Computed values

- IrPPt [F4̄3m, cubic]: the learned potential PET-MAD, at its own relaxed structure and not DFT's equilibrium volume predicted by a machine-learned interatomic potential 14.71 A^3/atom, formation energy from a machine learning potential at its own optimized geometries -0.361 eV/atom, ΔE_MLIP vs. competing phases (all phases MLIP-relaxed) 116 meV per atom
- Ba₂NaNb₃O₁₀ [I4̄m2, tetragonal]: r2SCAN ρ_calc 5.14 g cm⁻³, energy relative to the most stable decomposition products 25 meV per atom, cohesive energy 6.33 eV/atom
- antifluorite rubidium telluride [Fm3̄m, cubic]: DD-RSH-CAM with spin-orbit coupling theoretical band gap Eg 3.77 eV [measured: Rb2Te (phase not stated): band gap 3.3 eV]
- CaGeI₄ [P2₁/m, monoclinic]: r²SCAN+rVV10, averaged at 300 K ⟨mh*⟩ 2.53 m₀
- TlCdF3 [Pm-3m]: a calculation of effective masses (r²SCAN on HSE06's structure, without spin-orbit coupling) ⟨mh*⟩ 1.11 m₀, electron density-of-states effective mass 1.34 m₀, minimum directional electron effective mass 0.62 m₀, heaviest principal electron mass 0.62 m₀, splitting between the lowest and next conduction bands at the conduction band minimum 3.61 eV, hole density-of-states effective mass 7.04 m₀
- PtI2 [P21/c]: r²SCAN+D4 average volume per atom 32.4 A^3/atom
- Ba₂CCa₂Te₂ [I4/mmm, tetragonal]: r²SCAN+rVV10 magnetic moment 0.00 μ_B/atom
- La₂O₃ (lanthanum oxide) [P6₃/mmc, hexagonal]: r2SCAN average volume per atom 16.8 A^3/atom [measured: La2O3 (Ia-3): volume 18.62 Å³/atom (diffraction)]
- NaP₇Zn [P1, triclinic]: r²SCAN+rVV10 ρ_calc 2.82 g cm⁻³, cohesive energy 3.26 eV/atom
- BiLi₂Na [Fm3̄m, cubic]: r²SCAN+rVV10 magnetic moment 0.00 μ_B/atom
- BaCu₃K₂Sb₃ [R3̄c, rhombohedral]: r²SCAN+rVV10 formation enthalpy -0.45 eV/atom
- CaGeP2S6 [P21]: r²SCAN+rVV10 theoretical band gap Eg 2.46 eV
- CuLuS₂ [P3m1, trigonal]: DD-r²SCANH with spin-orbit coupling theoretical band gap Eg 2.48 eV
- PbS (lead sulfide) [Cmcm, orthorhombic]: DD-r²SCANH with spin-orbit coupling theoretical band gap Eg 1.39 eV [measured: PbS (Fm-3m): band gap 0.41 eV (powder, diffuse reflectance)]
- As₃PPt₂ [R3̄, rhombohedral]: r2SCAN ρ_calc 10.23 g cm⁻³, energy relative to the most stable decomposition products 29 meV per atom, cohesive energy 4.51 eV/atom
- Sc₂Cr₃O₁₂ (scandium chromate) [Pbcn, orthorhombic]: r2SCAN (remark: without LO-TO splitting) highest phonon wavenumber at q = 0 (without LO–TO splitting) 1065 cm-1
- Cl₂CuH₄N [I4̄, tetragonal]: r²SCAN+D4 average volume per atom 11.6 A^3/atom
- CuMg₅Sn₃ [P3m1, trigonal]: r2SCAN magnetic moment 0.00 μ_B/atom
- Cu₄PdTi [F4̄3m, cubic]: r2SCAN formation enthalpy -0.21 eV/atom
- Ba₃O₉SnTa₂ [P6₃/m, hexagonal]: r²SCAN+rVV10 magnetic moment 0.00 μ_B/atom
- CsCu₂P [P4/nmm, tetragonal]: HSE06 theoretical band gap Eg 0.89 eV
- Ca₃Sb₂ (calcium antimonide) [P3̄m1, trigonal]: r2SCAN magnetic moment 0.00 μ_B/atom
- N₂PoZr₂ [P6₃/mmc, hexagonal]: r²SCAN+rVV10 lowest of the three principal plasma energies 1.62 eV, solar absorptance αs (flat surface) 64 %, plasmonic figure of merit −ε′/ε″ at 633 nm 0.00, R(633 nm) 30 %
- MgO₆Pb₂Te [R3, rhombohedral]: r2SCAN average volume per atom 12.8 A^3/atom [measured: MgO6Pb2Te (Fm-3m): volume 12.79 Å³/atom (diffraction)]